## monoclinic ScGa3O6 (Cm)
LDA results
volume: 10.3 Å³/atom

## cubic tantalum nitride
PBEsol results
volume: 10.5 Å³/atom
experiment: TaN (P6/mmm): volume = 11.28 Å³/atom (diffraction)

## tetragonal SiGeO4 (P-42_1m)
SevenNet-0 (machine-learned potential) results
volume: 8.8 Å³/atom

## rock-salt HfN (Fm-3m), +1.5% biaxial strain in the (001) plane
SevenNet-l3i5 (machine-learned potential) results
volume: 11.9 Å³/atom
experiment: unstrained HfN (Fm-3m): volume = 11.53 Å³/atom (diffraction)